How well do first-principles methods describe C2H2Cs2N10 (P212121)?

### Volume
| source | value | notes |
|---|---|---|
| r²SCAN+rVV10 | 14.16 Å³/atom | calculated |
| measured | 14.47 Å³/atom | 200 K, diffraction |